Bi8Nb16Ta28Cs in No. 65; r2SCAN; net magnetic moment 0.00 μB per atom
Cu2Sr8Li2NaSi4I2Cl3 in No. 166; r2SCAN+rVV10; mean surface energy of the equilibrium shape 0.62 J/m²; share of the equilibrium shape on its main form of face 39 %; flatness of the equilibrium shape 1.57; elongation of the equilibrium shape 1; sphericity of the equilibrium shape 0.90; formation energy of a 5 nm particle -1.018 eV per atom
CuLu2LiSe4 in No. 6, (11-2) face; r2SCAN+rVV10; surface energy 0.58 J/m²
Sr3BO3P in No. 194; HSE06; computed least direct gap 3.16 eV; computed band gap with spin-orbit coupling 2.91 eV
InPt4Nd in No. 216; r2SCAN; volume 18.7 Å³ per atom
Fe2N in No. 58; r2SCAN; shear modulus 98 GPa; Young's modulus 247 GPa
Bi8Cu7S15 in Pm; r2SCAN; volume 23.3 Å³ per atom
BiSnRb in No. 186; r2SCAN+rVV10; density 5.70 g/cm³; energy above competing phases -14 meV/atom; cohesive energy 2.63 eV/atom
Be4Cu6ThY in No. 191, (11-20) face; r2SCAN; work function 3.94 eV
MoB6O12 in R-3; r2SCAN+rVV10; formation energy -2.39 eV per atom
La3AsTe3 in No. 161; r2SCAN+rVV10; flatness of the equilibrium shape 1
AcCoSi3 in I4mm, (103) surface, no spin; r2SCAN; surface energy 1.31 J/m²
TeO3 in No. 11; r2SCAN+rVV10; volume 12.5 Å³ per atom [experiment: TeO3 (R-3c): volume 11.35 Å³/atom (diffraction)]
NiBiSr2O6 in No. 14; r2SCAN; largest atomic moment 0.87 μB; magnetisation 0.09 T; lead of parallel spins over the best other order 6 meV per magnetic atom
Zn14Ni2Si17P31 in No. 3; r2SCAN; volume 18.7 Å³ per atom
Ga6Ti24Ge6O in No. 189, no spin; r2SCAN; volume 15.6 Å³ per atom
ilmenite-type VCuO3 in No. 148; r2SCAN+U; formation energy -1.80 eV per atom
Ti2Ba17Cs2O20 in No. 99; r2SCAN+rVV10; volume 25.0 Å³ per atom
Rh2NiTi in No. 131, (111) face, no spin; r2SCAN; surface energy 2.58 J/m²
Ga7Co2Mg3 in No. 15, (100) face, no spin; r2SCAN; surface energy 1.02 J/m²
NiCo7 in No. 187; r2SCAN; volume 10.6 Å³ per atom
Hf3BN2 in No. 71, (010) face; BEEF-vdW, on RPBE's structures; adsorption energy of CO by BEEF-vdW -1.42 eV
luzonite-type In0.25Ga0.75As; r2SCAN+rVV10; computed band gap 0.62 eV [experiment: In0.25Ga0.75As (alloy, F-43m): band gap 1.18 eV (film, strained on GaAs, optical measurement)]
Al4ScRbCSe6 in No. 216; evGW0 from r2SCAN; least direct gap by evGW0 3.45 eV